Simulation summary

## tetragonal silicon(IV) sulfide
DFT (PBEsol) results
volume: 21 Å³/atom
experiment: volume 21.34 Å³/atom (diffraction)

## MnReSb$_8$ [No. 1]
RPBE results
remark: doubtful
volume: 29 Å³/atom

## chalcopyrite CuGaSe2 [I-42d]
DFT (PBEsol) results
volume: 22 Å³/atom
experiment: volume 21.76 Å³/atom (293 K, diffraction)

## ordered NiGe$_{0.5}$Si$_{0.5}$ [No. 11]
SevenNet-l3i5 (machine-learned potential) results
volume: 13 Å³/atom

## Ga$_5$N$_2$PSb$_2$ [No. 8]
DFT (PBE) results
volume: 20 Å³/atom

## AlIn$_3$Sb$_2$As$_2$ [No. 35]
DFT (PBE) results
volume: 31 Å³/atom

## ordered BaSi$_{0.5}$Ge$_{1.5}$ [No. 44]
PET-MAD-S 1.6 (machine-learned potential) results
volume: 27 Å³/atom

## AlN [F-43m]
CHGNet 0.3.0 (machine-learned potential) results
volume: 11 Å³/atom
experiment: AlN (P63mc): volume 10.43 Å³/atom (diffraction)

## ordered Sc$_{0.75}$Al$_{0.25}$N [No. 221]
DFT (PBEsol) results
volume: 11 Å³/atom

## FeCo$_2$Pt [No. 47]
MACE-MPA-0 (machine-learned potential) results
volume: 13 Å³/atom

## B1 strontium monosulfide
DFT (PBEsol) results
volume: 27 Å³/atom
experiment: volume 27.26 Å³/atom (diffraction)

## Ba$_3$SrSc$_2$Nb$_2$O$_{12}$ [No. 99]
MACE-MPA-0 (machine-learned potential) results
volume: 14 Å³/atom

## orthorhombic nickel monogermanide [No. 62]
MACE-MPA-0 (machine-learned potential) results
volume: 14 Å³/atom
experiment: volume 13.40 Å³/atom (diffraction)

## ordered Mg$_{0.2}$Hg$_{0.8}$S [No. 119]
MACE-MPA-0 (machine-learned potential) results
volume: 26 Å³/atom

## AlInSc$_2$O$_6$ [No. 8]
DFT (PBE) results
volume: 12 Å³/atom

## Zr$_4$PtZn [No. 12]
DFT (PBEsol) results
volume: 20 Å³/atom